Calculated properties

(Ba0.625Sr0.375)2SiO4 (Pnma, orthorhombic), random alloy; r2SCAN (remark: The cell didn't keep the structure that is given, since the atoms of one kind of site moved 0.26 Å together, so its values are those of a distorted form); volume: 15.3 Å^3/atom
NpPd3 (Pm-3m); r2SCAN; volume: 17.6 Å^3/atom [expt.: volume = 17.17 Å³/atom (diffraction)]
Hf0.633Zr0.367S3 (P21/m, monoclinic), random alloy; r2SCAN+rVV10; volume: 20.6 Å^3/atom
La6TiGe2S14 (P3, trigonal); r2SCAN; volume: 23.7 Å^3/atom
C4H4O2N2 (P-1, triclinic); r2SCAN+rVV10; volume: 8.9 Å^3/atom [expt.: volume = 9.57 Å³/atom (300 K, diffraction)]
ZnFeIrO6 (P-31c, trigonal); r2SCAN; volume: 10.3 Å^3/atom
pentavanadium octasulfide (C2/m, monoclinic); r2SCAN; volume: 17.4 Å^3/atom
barium samarium niobate (Fm-3m, cubic); r2SCAN; volume: 15.7 Å^3/atom
Ta5NbC6 (C2/m, monoclinic); r2SCAN; volume: 11.1 Å^3/atom
Cd0.625Ag0.375S (P63mc, hexagonal), random alloy; r2SCAN+rVV10; volume: 24.0 Å^3/atom
Ba2Ir0.267Sn0.733O4 (I4/mmm, tetragonal), random alloy; r2SCAN; volume: 16.2 Å^3/atom
pyrite-type MnTe2 (Pa-3); r2SCAN+rVV10; volume: 27.4 Å^3/atom [expt.: volume = 27.89 Å³/atom (diffraction)]
Nb3Si1.5Ga0.5 (P4/mbm, tetragonal), random alloy; r2SCAN; volume: 16.1 Å^3/atom
LaIr2B2C (I4/mmm, tetragonal); r2SCAN; volume: 13.1 Å^3/atom
zirconium monoarsenide (Fm-3m, cubic); r2SCAN; volume: 20.3 Å^3/atom [expt.: ZrAs (P63/mmc): volume = 20.16 Å³/atom (diffraction)]
Ba6Au2Al (Fmmm, orthorhombic); r2SCAN+rVV10; volume: 42.0 Å^3/atom
SnTaSe4 (C2/c, monoclinic); r2SCAN+rVV10; volume: 26.6 Å^3/atom
Fe5O8 (C2/m); r2SCAN+U; volume: 10.8 Å^3/atom
liebenbergite (nickel orthosilicate); r2SCAN+U; volume: 10.2 Å^3/atom [expt.: volume = 10.10 Å³/atom (298 K, diffraction)]
AgI2 (P-1, triclinic); r2SCAN+rVV10; volume: 35.2 Å^3/atom
Ca2ScRuO6 (P21/c, monoclinic); r2SCAN; volume: 11.8 Å^3/atom
CuGa(Te0.25S0.75)2 (I-42d, tetragonal), random alloy; r2SCAN+rVV10; volume: 20.3 Å^3/atom
Pt0.857Mo0.143S2 (P-3m1, trigonal), random alloy; r2SCAN+rVV10; volume: 19.0 Å^3/atom
YCBr (C2/m, monoclinic); r2SCAN+rVV10; volume: 21.4 Å^3/atom
Zr3TeCl7 (P3m1, trigonal); r2SCAN+rVV10; volume: 27.7 Å^3/atom
Mg0.25Cu0.75WO4 (P2/c, monoclinic), random alloy; r2SCAN (remark: The cell didn't keep the structure that is given, since it was strained by 6%, so its values are those of a distorted form); volume: 11.0 Å^3/atom
LaV0.125Ti0.875O3 (P21/c, monoclinic), random alloy; r2SCAN+U; volume: 12.6 Å^3/atom
Sc0.938Mo0.062N (Fm-3m, cubic), random alloy; r2SCAN; volume: 11.2 Å^3/atom
EuPdP (P63/mmc); r2SCAN; volume: 20.6 Å^3/atom
Ta3B0.5Ga1.5 (P4/mbm), random alloy; r2SCAN; volume: 15.5 Å^3/atom
V4C3 (Cmmm, orthorhombic); r2SCAN; volume: 9.9 Å^3/atom
Ni0.5Mn0.5TiO3 (R-3, rhombohedral), random alloy; r2SCAN+U; volume: 10.5 Å^3/atom